* orthorhombic ordered SrTe0.25Se0.75 (Imma): PBEsol cell volume per atom 31.4 Å³/atom
* triclinic C3H5N9 (P-1), (001) in-plane biaxial strain of -1%: HSE06+D3 cell volume per atom 9.7 Å³/atom [observed: unstrained C3H5N9 (P-1): volume 9.92 Å³/atom (150 K, diffraction)]
* tetragonal Fe3Ir (P4/mmm): PET-OMat-S (machine-learned potential) cell volume per atom 12.8 Å³/atom
* tetragonal TiNi4Cd3 (I4/mmm): r2SCAN cell volume per atom 14.3 Å³/atom
* trigonal Si5Ge6C (P3m1): PBEsol cell volume per atom 19.9 Å³/atom
* C4H10F4GeS2 (P21/c), at 1.5 GPa: rVV10 cell volume per atom 9.4 Å³/atom [observed: C4H10F4GeS2 (P21/c) at ambient pressure: volume 10.28 Å³/atom (120 K, diffraction)]
* monoclinic YScN2 (C2/m), -3% strain applied along the [010] axis: MACE-MPA-0 (machine-learned potential) cell volume per atom 13.0 Å³/atom
* trigonal NbW3S3Se5 (P3m1), at 1 GPa: GFN1-xTB (tight binding) cell volume per atom 17.5 Å³/atom
* monoclinic CdBr3 (C2): r2SCAN (remark: doubtful: it relaxed to a cell whose proportions differ from the given one's by over 8%) cell volume per atom 35.1 Å³/atom
* cubic TaIrCuIn (F-43m): PET-OMat-S (machine-learned potential) cell volume per atom 16.2 Å³/atom
* rhombohedral ordered Mg0.2Hg0.8Se0.2Te0.8 (R3m): PBEsol cell volume per atom 33.2 Å³/atom
* monoclinic C4OS5 (Pc), at 2 GPa: HSE06+D3 cell volume per atom 16.6 Å³/atom [observed: C4OS5 (Pc) at ambient pressure: volume 18.66 Å³/atom (294 K, diffraction)]
* rhombohedral YMn3Al3GaO12 (R-3), parallel spins: PBEsol cell volume per atom 9.4 Å³/atom
* monoclinic C5H4N2Se2 (P2_1/m), at 0.5 GPa: optPBE-vdW cell volume per atom 12.0 Å³/atom
* τ-MnAl (P4/mmm): HSE06 (remark: doubtful) cell volume per atom 15.2 Å³/atom
* tetragonal Zr2Ir3CuSi4 (P-4m2), (001) in-plane biaxial strain of +1%: r2SCAN cell volume per atom 15.6 Å³/atom
* tetragonal MgPbP2 (I-42d), +2.4% strain applied along the [001] axis: HSE06 cell volume per atom 26.4 Å³/atom
* tetragonal Sr2HfSnSe6 (P4mm): PBEsol cell volume per atom 28.6 Å³/atom
* orthorhombic C5H5Br2N (Pca2_1), at 6 GPa: HSE06+D3(BJ) cell volume per atom 10.3 Å³/atom [observed: C5H5Br2N (Pca21) at ambient pressure: volume 13.59 Å³/atom (293 K, diffraction)]
* tetragonal BaCu3Si (P4/nmm): HSE06 cell volume per atom 19.5 Å³/atom
* monoclinic Ba2SnTe3 (C2/c): r2SCAN cell volume per atom 41.1 Å³/atom
* cubic Rb2CaHgF6 (Fm-3m): LDA cell volume per atom 17.0 Å³/atom
* trigonal ordered GaSe0.625S0.375 (P3m1), at 0.5 GPa: HSE06+D3 cell volume per atom 23.4 Å³/atom
* monoclinic MnPdNi (C2/m), at 7.5 GPa: SevenNet-l3i5 (machine-learned potential) (remark: doubtful: it relaxed to a cell whose proportions differ from the given one's by over 8%) cell volume per atom 12.4 Å³/atom
* trigonal InNi8CuSn2 (P3m1): HSE06 cell volume per atom 12.8 Å³/atom
* monoclinic ordered Ru3Al2.5Ga1.5 (Pm): r2SCAN cell volume per atom 14.8 Å³/atom
* monoclinic C4H7BrINTe2 (Cc), +1% strain applied along the [001] axis: PET-OMat-S (machine-learned potential) cell volume per atom 18.6 Å³/atom
* rhombohedral Si9C7 (R3m), at 1 GPa: r2SCAN+rVV10 cell volume per atom 11.3 Å³/atom
* monoclinic Cs2UO2Br4 (C2/m): r2SCAN cell volume per atom 33.6 Å³/atom [observed: Cs2UO2Br4 (P21/c): volume 33.64 Å³/atom (diffraction)]
* ZrMo2Mn (F-43m): PET-OMat-S (machine-learned potential) cell volume per atom 15.8 Å³/atom
* orthorhombic Ru2IrCo3Ni2 (Pmmm): PET-OMat-S (machine-learned potential) cell volume per atom 12.1 Å³/atom
* Pb2Cd2SSe3 (R3m): PBEsol cell volume per atom 31.4 Å³/atom